Simulation summary

InN in No. 216, at 5 GPa
functional: AM05
volume: 15.0 Å³ per atom
experimental value: InN (P63mc) at ambient pressure: volume 15.39 Å³/atom (diffraction)

PtNiB₂ in No. 31, on the lattice of CoNiB2
functional: DFT-PBEsol
density of states within about 0.2 eV of the Fermi level: 0.338 states/eV per atom